Simulation summary

D03 GaFe3 (Fm-3m), vanadium atom occupying a Ga lattice site, 1 of 8 replaced; r2SCAN meta-GGA (remark: doubtful); cell parameter a 5.794 angstrom; ⟨d_NN⟩ (dopant site, 8-fold coordination) 2.457 angstrom; change in average atomic volume -0.015 %
Pd3Fe (I4/mmm), Ni atom occupying a Fe lattice site, 1 of 8 replaced; r2SCAN meta-GGA; cell parameter a 3.874 angstrom; c-axis lattice parameter 7.646 angstrom; ⟨d_NN⟩ (dopant site, 12-fold coordination) 2.726 angstrom; change in average atomic volume -0.346 %
Al5Pt (I4/mcm), Au atom occupying a Pt lattice site, 1 of 4 replaced; r2SCAN meta-GGA; cell parameter a 6.361 angstrom; c-axis lattice parameter 10.04 angstrom; ⟨d_NN⟩ (dopant site, 10-fold coordination) 2.676 angstrom; change in average atomic volume 0.998 %
ordered PbSe0.5Te0.5 (Pm), Sb atom occupying a Te lattice site (site 2 of 3), 1 of 6 replaced; r2SCAN meta-GGA; cell parameter a 6.425 angstrom; lattice constant b 6.321 angstrom; c-axis lattice parameter 10.04 angstrom; ⟨d_NN⟩ (dopant site, 6-fold coordination) 3.158 angstrom; change in average atomic volume -1.648 %
L12 InAg3; DFT (PBEsol); cell parameter a 4.138 angstrom [experimental value: a = 4.144 Å (diffraction)]
AlTi2C MAX phase, O atom occupying a C lattice site, 1 of 8 replaced; r2SCAN meta-GGA; cell parameter a 3.047 angstrom; c-axis lattice parameter 13.65 angstrom; ⟨d_NN⟩ (dopant site, 6-fold coordination) 2.110 angstrom; change in average atomic volume -1.005 %
Na2PbMnCl6 (R3), S substituting for Cl (site 1 of 2), 1 in 24; r2SCAN meta-GGA; cell parameter a 6.928 angstrom; c-axis lattice parameter 18.61 angstrom; ⟨d_NN⟩ (dopant site, 4-fold coordination) 2.687 angstrom; change in average atomic volume -0.565 %
Ga3AlPt4Mg2 (Fmm2); r2SCAN meta-GGA (remark: doubtful: the k-mesh, or the interpolation on it, may be too coarse); cell parameter a 8.091 angstrom; c-axis lattice parameter 19.22 angstrom
VAg2KO4 (I-42m); r2SCAN meta-GGA; cell parameter a 5.868 angstrom; c-axis lattice parameter 7.056 angstrom
InGa3Te3Se (P3m1), Ge substituting for Ga (site 1 of 3), 1 in 12; r²SCAN+D3(BJ); cell parameter a 4.061 angstrom; c-axis lattice parameter 16.96 angstrom; ⟨d_NN⟩ (dopant site, 4-fold coordination) 2.645 angstrom; change in average atomic volume -0.528 %
Al6CuCo5 (Cmmm); DFT (PBEsol); cell parameter a 4.041 angstrom; lattice constant b 12.13 angstrom; c-axis lattice parameter 5.637 angstrom; ρ 6.249 g/cm3; average nearest-neighbor distance 2.445 angstrom; shortest interatomic distance 2.430 angstrom
GaPt6Y (P4/mmm), Zn atom occupying a Ga lattice site, 1 of 4 replaced; r2SCAN meta-GGA; cell parameter a 4.036 angstrom; c-axis lattice parameter 7.888 angstrom; ⟨d_NN⟩ (dopant site, 12-fold coordination) 2.772 angstrom; change in average atomic volume -0.155 %
GeBiTe3 (P21/m), Si atom occupying a Bi lattice site, 25% Si substitution; r²SCAN+rVV10; cell parameter a 7.126 angstrom; lattice constant b 4.145 angstrom; c-axis lattice parameter 10.53 angstrom; ⟨d_NN⟩ (dopant site, 6-fold coordination) 2.781 angstrom; change in average atomic volume -2.332 %
Ga2YLa (P4/mmm), Sn atom occupying a Ga lattice site, 1 of 16 replaced; r2SCAN meta-GGA; cell parameter a 3.683 angstrom; c-axis lattice parameter 7.349 angstrom; ⟨d_NN⟩ (dopant site, 13-fold coordination) 3.394 angstrom; change in average atomic volume 1.109 %
YBa2B2O6Cl (P21/m); r2SCAN meta-GGA; cell parameter a 6.435 angstrom; lattice constant b 5.308 angstrom; c-axis lattice parameter 11.31 angstrom
LaTe2S, 2D form; r2SCAN meta-GGA; cell parameter a 4.283 angstrom; thickness d from the bottommost to the topmost atom 8.902 angstrom
Cu7Pd5 (C2/m), Pt atom occupying a Pd lattice site (next to 10 Cu and 2 Pd), 6.67% Pt substitution; r2SCAN meta-GGA; cell parameter a 11.10 angstrom; lattice constant b 3.717 angstrom; c-axis lattice parameter 8.416 angstrom; ⟨d_NN⟩ (dopant site, 12-fold coordination) 2.632 angstrom; change in average atomic volume 0.169 %
ZnBaCO3F2 (P63/m); HSE06 hybrid DFT; cell parameter a 4.862 angstrom; c-axis lattice parameter 10.00 angstrom [experimental value: a = 4.852, c = 9.854 Å (diffraction)]
ZnTiSc2N (P4/mmm); r2SCAN meta-GGA; cell parameter a 4.356 angstrom; c-axis lattice parameter 4.136 angstrom
yttrium indium oxide (P63cm), Ru atom occupying an In lattice site, 1 of 6 replaced; HSE06 hybrid DFT; cell parameter a 6.274 angstrom; c-axis lattice parameter 12.17 angstrom; ⟨d_NN⟩ (dopant site, 5-fold coordination) 2.067 angstrom; change in average atomic volume -0.758 %
Au2Cu3Zn3 (Pmmm), Ni substituting for Cu (next to 4 Au, 4 Cu and 4 Zn), 1 in 12; r2SCAN meta-GGA; cell parameter a 3.812 angstrom; lattice constant b 3.824 angstrom; c-axis lattice parameter 7.559 angstrom; ⟨d_NN⟩ (dopant site, 12-fold coordination) 2.666 angstrom; change in average atomic volume -0.354 %
TaPd2 (Immm), Bi substituting for Ta, 1 in 9; r2SCAN meta-GGA; cell parameter a 2.965 angstrom; lattice constant b 3.781 angstrom; c-axis lattice parameter 8.485 angstrom; ⟨d_NN⟩ (dopant site, 12-fold coordination) 2.875 angstrom; change in average atomic volume 2.039 %
NbS2 (R-3m); r²SCAN+D3(BJ); cell parameter a 3.366 angstrom; c-axis lattice parameter 18.09 angstrom; ρ 4.406 g/cm3; average nearest-neighbor distance 2.471 angstrom; mean Nb–neighbor distance (6 nearest neighbors) 2.471 angstrom [experimental value: NbS2 (phase not stated): density = 4.4 g/cm³]
Pd9Y2Te (P4/mmm); r2SCAN meta-GGA; cell parameter a 4.079 angstrom; c-axis lattice parameter 12.26 angstrom
rock-salt gallium(III) arsenide; r2SCAN meta-GGA; cell parameter a 5.331 angstrom; ρ 6.340 g/cm3; average nearest-neighbor distance 2.666 angstrom; mean As–neighbor distance (6 nearest neighbors) 2.666 angstrom [experimental value: GaAs (cubic, F-43m): density = 5.32 g/cm³ (298 K)]
GaCdPd10As2 (Pmmm), Ag atom occupying a Pd lattice site (next to 2 As), 10% Ag substitution; r2SCAN meta-GGA; cell parameter a 3.945 angstrom; lattice constant b 7.039 angstrom; c-axis lattice parameter 8.092 angstrom; ⟨d_NN⟩ (dopant site, 2-fold coordination) 2.658 angstrom; change in average atomic volume 1.383 %
TaRe3S4Te4 (R3m); r2SCAN meta-GGA; cell parameter a 7.097 angstrom; c-axis lattice parameter 18.44 angstrom
AgCdGaTe3 (Cm), Pb substituting for Ag, 1 in 6; r2SCAN meta-GGA; cell parameter a 15.01 angstrom; lattice constant b 4.554 angstrom; c-axis lattice parameter 6.466 angstrom; ⟨d_NN⟩ (dopant site, 4-fold coordination) 3.109 angstrom; change in average atomic volume 2.912 %
Ba2AuN (R-3m), P substituting for N, 1 in 13; HSE06 hybrid DFT; cell parameter a 4.110 angstrom; c-axis lattice parameter 23.96 angstrom; ⟨d_NN⟩ (dopant site, 6-fold coordination) 3.085 angstrom; change in average atomic volume 2.095 %
GaAl2ScO6 (R3), Sn atom occupying an Al lattice site (site 2 of 2), 1 of 8 replaced; r2SCAN meta-GGA; cell parameter a 5.046 angstrom; c-axis lattice parameter 13.49 angstrom; ⟨d_NN⟩ (dopant site, 6-fold coordination) 2.191 angstrom; change in average atomic volume 3.544 %
GaHgSbTe (R3m); r2SCAN meta-GGA; cell parameter a 4.453 angstrom; c-axis lattice parameter 22.31 angstrom
PdCo5 (P-3m1), Ag atom occupying a Pd lattice site, 12.5% Ag substitution; r2SCAN meta-GGA; cell parameter a 2.547 angstrom; c-axis lattice parameter 24.71 angstrom; ⟨d_NN⟩ (dopant site, 12-fold coordination) 2.672 angstrom; change in average atomic volume 0.179 %